Calculated properties

1. MgCd2Cl6 (C2/m), using the MgZn2Cl6 cell parameters: HSE06 hybrid DFT effective mass of electrons 0.40 m_e
2. C6H5NSe3 (P21/m), at a pressure of 1 GPa: r2SCAN+D3(BJ) theoretical direct gap Eg,dir 0.800 eV
3. Co8Rh3 (C2/m): SevenNet-0 (machine-learned potential) lowest optical-branch frequency at the BZ center (negative for an imaginary mode) 74.46 1/cm
4. L12 Fe3Ge: TM DOS within ~0.2 eV of EF 0.660 states/eV per atom, average vF 2.822 10⁵ m/s, spin polarisation in the vicinity of the Fermi level -39.91 %, maximum atom-resolved spin moment 2.187 μ_B [experiment: ordered moment 2.2 μB (for Fe, magnetization and Mossbauer spectroscopy)]
5. Hg4Zn3Se2Te5 (R3m): PET-OMat-S (machine-learned potential) compression modulus 39 GPa
6. Pb3TeSeI2 (Cm): GGA-PBEsol (remark: doubtful) hole effective mass (harmonic mean over directions) 0.199 m_e
7. Li2CsAsI6 (R-3): HSE06 hybrid DFT theoretical band gap 3.4 eV
8. Gd3Fe3AlGa2 (Amm2): PET-OMat-S (machine-learned potential) compression modulus 75 GPa
9. Pb3CdS2Se2 (R3m), -0.75% biaxial strain in the (11-20) plane: HSE12s theoretical direct gap Eg,dir 0.957 eV
10. Ga2TeS (R3m): r2SCAN meta-GGA (remark: doubtful) hole effective mass (harmonic mean over directions) 0.498 m_e
11. body-centered cubic vanadium, +2.25% [111] uniaxial strain: DFT-LDA average volume per atom 13 Å³/atom [experiment: unstrained V (Im-3m): volume 13.83 Å³/atom (diffraction)]
12. Pt2NiZn (Pmmm), ferromagnetic order: LDA (VWN) magnetic moment 0.2 μB per atom